Computed values

Pb2BiTaO6 in R-3 by LAK (remark: doubtful) → directionally averaged hole effective mass (harmonic mean) 0.529 m₀
InAlPAs in R3m, +1% biaxial strain parallel to (10-10) by DFT (PBEsol) → calculated Eg (direct) 0.580 eV
RuNiSi in F-43m by DFT-LDA → elastic modulus C11 237.1 GPa, elastic modulus C12 219.3 GPa, elastic modulus C44 -4.42 GPa
WCo in Pm-3m by PET-OMat-S (machine-learned potential) → maximum zone-centre phonon frequency ω_max of the modelled cell 119.4 cm-1
GeS in Cmcm by MS2 (remark: doubtful: it includes the strain energy of another functional's geometry) → ΔE (vs. Pnma phase) 48.37 meV per atom
Pb2In2O5 in Ima2 by DFT (PBE) → ΔEf -1.26 eV per atom
PbBi2Se4, freestanding sheet, εyy = +3%, other strain components zero, y in-plane and ⊥ shortest lattice vector by PW91 → directionally averaged hole effective mass (harmonic mean) 0.758 m₀
Al2AsSbO8 in P222, at the lattice parameters of Al2AsPO8 by PBE+D3(BJ) → directionally averaged hole effective mass (harmonic mean) 3.663 m₀
HfMoC in P3m1 by revPBE → ΔEf -0.45 eV per atom
InVP2I2 in P-6m2 by vdW-DF-cx → electronic density of states near the Fermi level (within about 0.2 eV) 0.470 states/eV per atom
rock-salt ZrN in Fm-3m by LDA (VWN) → electronic density of states near the Fermi level (within about 0.2 eV) 0.341 states/eV per atom, ⟨vF⟩ 10.01 10⁵ m/s
LiYAgP2 in Pmmm, -1% uniaxial strain along [010] by DFT (PBEsol) → V/N 16.7 Å3/atom
In2NSb in P3m1, at the lattice parameters of In2NAs by DFT (PBE) (remark: doubtful) → ⟨vF⟩ 4.281 10⁵ m/s
SbB5N6 in R32 by GFN1-xTB (tight binding) → electronic density of states near the Fermi level (within about 0.4 eV) 0.399 states/eV per atom
rutile-type IrO2 by r2SCAN meta-GGA (remark: without LO-TO splitting) → ω_max(Γ) 754 cm-1 [experimental value: highest zone-centre phonon = 752 cm⁻¹ (rutile, A1g, highest of Raman-active modes only, Raman scattering)]
Ta in Im-3m by WC+SOC → electronic density of states near the Fermi level (within about 0.2 eV) 1.367 states/eV per atom, ⟨vF⟩ 5.924 10⁵ m/s
In3Se2S, freestanding sheet by DFT (PBE) → ionization potential (IP) 6.04 eV
T′-La2CuO4 in I4/mmm by optB88-vdW → V/N 14.5 Å3/atom [experimental value: La2CuO4 (Cmce): volume = 13.58 Å³/atom (diffraction)]
CaHgBr3 in R3c by PET-MAD-S 1.6 (machine-learned potential) (remark: without LO-TO splitting) → ω_max(Γ) 179 cm-1
TiN, -4.5% biaxial strain parallel to (001) by r2SCAN meta-GGA (remark: without LO-TO splitting) → ω_max(Γ) 673 cm-1
SrPb3 in Pm-3m by PBE+D3(BJ) (remark: doubtful) → electronic density of states near the Fermi level (within about 0.2 eV) 0.409 states/eV per atom, ⟨vF⟩ 4.895 10⁵ m/s
Mg8S7Se in P3m1, -1% uniaxial strain along [0001] by HSE06@PBE → calculated VBM–CBM gap 3.79 eV
SnZnSSe in P4/mmm by PET-OMat-S (machine-learned potential) → ΔEf -0.36 eV per atom
HfSiO4 in Cmmm by DFT (PBEsol) → calculated VBM–CBM gap 1.72 eV [experimental value: HfSiO4 (amorphous): band gap = 6.0 eV]